TaVO5 in P21/m (+1% uniaxial strain along [100]) was studied in PET-OMat-S (machine-learned potential), where its atomic volume equals 13.4 Å3/atom. Experiment gives unstrained TaVO5 (Pnma) a volume of 16.19 Å³/atom (diffraction).